Computed values

Calculations on the (132) face of Nb3W2Si3C (C2/m) with r2SCAN+rVV10 yield an electron work function of 4.48 eV.
With r2SCAN+rVV10, we obtain for the (0001) face of Y6Zr3N8F2 (R-3m) an electron work function of 2.75 eV.
Calculations on Na7GdBe8BAs7O32 (C2) with a learned potential, on a structure that the potential relaxed and DFT didn't yield a volume of the MLFF-optimized structure without DFT optimization of 11.71 Å^3/atom, a MLFF formation energy E_form of the MLFF-optimised structure without DFT re-optimisation of -2.316 eV per atom and an energy relative to competing phases from a machine-learning potential, on a geometry optimized with the potential but not with DFT of 50 meV atom⁻¹.
Calculations on Zn3P2S8 (P-4n2) with r2SCAN meta-GGA yield a mean atomic volume of 21.5 Å^3/atom. Experimentally, it has a volume of 21.31 Å³/atom (diffraction).
With r2SCAN meta-GGA, we obtain for intermetallic MnIr2Al4 (R-3m) a ρ_calc of 8.71 g cm⁻³, an energy relative to competing phases of -63 meV atom⁻¹, a cohesive energy (E_coh) of 5.40 eV per atom and a DOS at EF of 0.26 per eV per atom.
With HSE06 hybrid DFT, we obtain for SrGd2HfO6 (strontium gadolinium hafnium oxide) (Cmc21) a calculated smallest valence-to-conduction band separation at the same k-point of 4.83 eV and a calculated E_gap with SO coupling of 4.78 eV.
With r2SCAN meta-GGA, we obtain for HoIrSi (holmium iridium silicide) (Pnma) a mean atomic volume of 17.6 Å^3/atom. Experimentally, it has a volume of 17.55 Å³/atom (diffraction).
Calculations on DyY3S6 (dysprosium yttrium sulfide) (P21/m) with the study of doping limits (r2SCAN+rVV10, against HSE06's band edges) yield an EF − EV at the p-type doping limit of 0.04 eV and an n-type doping limit below the conduction band minimum of -1.29 eV.